| formula | space group | system | method | result | expt. |
|---|---|---|---|---|---|
| rhombohedral SnZnGe2O6 | R3, No. 146 | - | N12-SX | calculated direct band gap 3.991 eV | - |
| monoclinic C | C2/m, No. 12 | uniaxial strain ε = +1% along [100] | PBEsol | volume per atom 6.1 Å^3/atom | unstrained C (Fd-3m): volume 5.67 Å³/atom (313 K, diffraction) |
| XA-type Fe2CoSi | - | - | PBEsol | heat of formation -0.42 eV atom⁻¹ | - |
| monoclinic C4H10F4SnS2 | P21/c, No. 14 | - | SCAN0 | calculated direct band gap 6.650 eV | - |
| orthorhombic CsRbMgPb | Ama2, No. 40 | at the lattice parameters of CsKMgPb | HSE06 | calculated direct band gap 0.444 eV | - |
| B8 AlP | - | (11-20) biaxial strain, ε = -2.25% | r2SCAN | lattice strain perpendicular to the (11-20) planes 1.680 % | - |
| triclinic InSeO3F | P-1, No. 2 | at the lattice parameters of ScSeO3F | HSE06 | calculated band-gap energy 4.62 eV | - |
| TaWMo2Co12 | P-6m2 | +2% biaxial strain in the (0001) plane | EAM (force field) | volume per atom 12.5 Å^3/atom | - |